First-principles data

Hf2Pd2In [P42/mnm], non-spin-polarized by r²SCAN => V/N 19 Å³ per atom
quaternary Heusler VMnCoAl by GGA-PBE => V/N 12 Å³ per atom
Y2Ga3Ge [Pmm2] by r²SCAN => V/N 21 Å³ per atom
U2PtC2 [I4/mmm] by r²SCAN+rVV10 => V/N 16 Å³ per atom
NiMoCl6 [C2] by r²SCAN+U => V/N 25 Å³ per atom
NaMnF4 [C2/m] by r²SCAN+U+rVV10 => V/N 13 Å³ per atom [expt.: NaMnF4 (P21/c): volume = 12.78 Å³/atom (diffraction)]
Mn3CoC [Pm-3m] by r²SCAN => V/N 12 Å³ per atom
ThFe2Ge2 [I4/mmm], non-spin-polarized by r²SCAN => V/N 17 Å³ per atom
Fe3Rh [P4/mmm] by r²SCAN => V/N 13 Å³ per atom
Y2ICl2 [C2/m] by r²SCAN+rVV10 => V/N 29 Å³ per atom
UCo2Ge2 [C2/m] by r²SCAN => V/N 16 Å³ per atom [expt.: UCo2Ge2 (I4/mmm): volume = 15.81 Å³/atom (diffraction)]
NaPd2H4 [I41/a] by r²SCAN => V/N 10 Å³ per atom
cobalt(III) oxide (Co2O3) [R-3c] by r²SCAN+rVV10 => V/N 8 Å³ per atom
YOsGa [Pnma] by r²SCAN => V/N 19 Å³ per atom
CaAgBi [Pnma] by r²SCAN+rVV10 => V/N 26 Å³ per atom
lanthanum sulfide iodide (LaSI) [P63mc] by r²SCAN+D4 => V/N 35 Å³ per atom